Computed values

According to GFN1-xTB (tight binding), GeSi2 in P3m1 ([0001] axis strained uniaxially by +2%) has a calculated bandgap of 0.33 eV.

At the r2SCAN level, YLuPBi in R3m shows a calculated bandgap of 0.00 eV.

According to LDA, Ni6HfGe3Si3 in P-6m2 has a calculated bandgap of 0.00 eV.

At the PW91 level, YHfRu2 in P4/mmm shows a calculated bandgap of 0.00 eV.

According to HSE06@PBE, Ca4PBiO in I4mm ((100) in-plane biaxial strain of -0.5%) has a calculated bandgap of 1.90 eV.

Experimentally, unstrained Ga2O3 (α, corundum, R-3c) has a band gap of 5.1 eV. According to LAK, alpha-Ga2O3 in R-3c (+2.4% biaxial strain in the (0001) plane) has a calculated bandgap of 3.39 eV.

As measured, NaGe3P3 (Pmc21) has a band gap of 2.06 eV (powder, diffuse reflectance). According to HSE03, NaGe3P3 in Pmc2_1 has a calculated bandgap of 1.58 eV.

According to SCAN, Ag3IrTi4 in P4/mmm (lattice parameters set to Ti4IrCu3 values) has a calculated bandgap of 0.00 eV.

At the PBE+U level, Cr2LiK3O8 in P-3m1 shows a calculated bandgap of 3.10 eV.

In experiments on unstrained Pb2Pd (C16, I4/mcm), the band gap is 0 eV (a metal, no gap). At the r2SCAN level, Pb2Pd in I4/mcm ([001] axis strained uniaxially by -3%) shows a calculated bandgap of 0.00 eV.

As measured, MgO (NaCl type, Fm-3m) at ambient pressure has a band gap of 8.0 eV. According to GW (G₀W₀@PBE), h-BN-type MgO (pressurized to 4 GPa) has a calculated bandgap of 5.98 eV.

According to PBEsol, ScCu2InO4 in C2/m (-3% biaxial strain in the (001) plane) has a calculated bandgap of 1.27 eV.

At the r2SCAN+rVV10 level, Hg2SO4 in P2/c (-1% biaxial strain in the (001) plane) shows a calculated bandgap of 2.35 eV.

At the r2SCAN level, HgCd2S2Se in P3m1 ((0001) in-plane biaxial strain of +1.6%) shows a calculated bandgap of 0.40 eV.

According to PBE, ordered PtGe0.5Si0.5 in Pmn2_1 (pressurized to 20 GPa) has a calculated bandgap of 0.00 eV.

At the LDA level, KLaTi2O6 in P4/mmm (+3.6% shear strain between [100] and [001]) shows a calculated bandgap of 1.75 eV.

At the HSE06@PBE level, Zr3Si3N8 in R3 shows a calculated bandgap of 3.79 eV.

In the lab, Hf0.5Ti0.5O2 (orthorhombic, Pbcn) shows an optical gap of 3.42 eV (film, annealed, indirect allowed transition, XPS Hf:Ti 0.38:0.62, optical absorption). At the r2SCAN0 level, ordered Hf0.5Ti0.5O2 in P-4m2 shows a calculated bandgap of 4.98 eV.

According to HSE06@PBE, Al2GeSiO7 in Cm (-0.75% biaxial strain in the (001) plane) has a calculated bandgap of 5.60 eV.

In the lab, unstrained HfO2 (phase not stated) shows a band gap of 5.8 eV (approximate value). According to GW (G₀W₀@PBE), rutile HfO2 ([100] axis strained uniaxially by +3.6%) has a calculated bandgap of 5.56 eV.

According to r2SCAN, BiCuF4 in Cmmm (remark: doubtful: so small a gap may close between the k-points) has a calculated bandgap of 0.02 eV.

According to HSE06@PBE, ordered ZnS0.75Se0.25 in P3m1 ((11-20) in-plane biaxial strain of +1%) has a calculated bandgap of 2.59 eV.

Experiment gives unstrained Ti4Pb2O9F2 (C2/m) a band gap of 3.0 eV (powder, UV-visible diffuse reflectance). According to PBEsol, Ti4Pb2O9F2 in C2/m (+3.38% shear, axes [010] and [100]) has a calculated bandgap of 2.34 eV.

At the B3PW91 level, Al2InP3 in P3m1 shows a calculated bandgap of 2.44 eV.

According to PBEsol, Mn2LiInO4 in Pmm2 has a calculated bandgap of 0.00 eV.

According to PBE, TiZr2HfSi4 in Pmm2 (pressurized to 12 GPa) has a calculated bandgap of 0.00 eV.

Experimentally, unstrained PbCl2 (orthorhombic, Pnma) has a band gap of 4.86 eV (5 K, from n=1 and n=2 excitons, assumed hydrogenic, exciton series). According to GW (G₀W₀@PBEsol), PbCl2 in Fm-3m ([110] axis strained uniaxially by -3%) has a calculated bandgap of 4.44 eV.

At the WC level, NaInO in P4/mmm ((001) in-plane biaxial strain of +1%) shows a calculated bandgap of 0.00 eV.

At the PBE0@PBE level, SnGeO4 in Cmmm (+1% biaxial strain in the (001) plane) shows a calculated bandgap of 3.38 eV.

Measurements on TiBaO3 (P4mm) find a band gap of 3.22 eV (perovskite). At the LDA level, tetragonal perovskite TiBaO3 shows a calculated bandgap of 1.77 eV.

At the LDA level, AuGaS2 in P-6m2 (on the lattice of TlGaS2) shows a calculated bandgap of 0.00 eV.

At the HSE03 level, ordered In0.5Sc0.5N in P4/mmm (lattice parameters set to YScN2 values) shows a calculated bandgap of 0.85 eV.